| compound | symmetry | case | functional | remark | electron affinity [eV] | experiment |
|---|---|---|---|---|---|---|
| Cu2SO4 (copper(I) sulfate) | Fddd | 2D sheet, 3-layer-thick film | PBEsol+D3(BJ) | - | 3.62 | - |
| InSbSeTe2 | R3m | 2D sheet, 1-layer | HSE03 | doubtful | 4.15 | - |
| MoSe2 (molybdenum diselenide) | - | 2D sheet | HSE03 | - | 3.68 | - |
| rock salt sodium fluoride | Fm-3m | (001)-oriented surface, thickness t = 11.3 Å | PBE | - | 0.95 | - |
| Bi2Sb2Se3Te3 | - | neutral Te antisite on the Se site (next to 3 Bi and 3 Sb) in a sheet, 20-atom supercell | LDA | doubtful | 5.21 | - |
| Sb2S3 (antimony trisulfide) | R-3m | 2D sheet, 1-layer | PBE+D3 | - | 5.13 | - |
| In3GaAlP5 | Imm2 | (010) surface, 8.1 Å film | rev-vdW-DF2 | - | 4.31 | - |
| rock-salt LiBr | Fm-3m | (001) surface, 13.5 Å film | HSE06@PBE | - | 1.30 | - |
| Hf2TiS6 | C2/m | sheet, 1 layer | LDA | - | 5.83 | - |
| BN (boron nitride) | P-6m2 | 2D sheet, 1-layer | LDA | - | 1.57 | BN (cubic, F-43m): electron affinity -0.3 eV |
| galena (lead sulfide) | - | (001)-oriented surface, thickness t = 17.7 Å | PBEsol | - | 3.54 | PbS (Fm-3m): electron affinity 4.6 eV (300 K) |
| BiSeI (bismuth selenoiodide) | Pnma | (010)-oriented surface, thickness t = 8.5 Å | r2SCAN | - | 3.91 | BiSeI (Pnma): electron affinity 4.1 eV (film, UPS ionisation energy minus the measured optical gap) |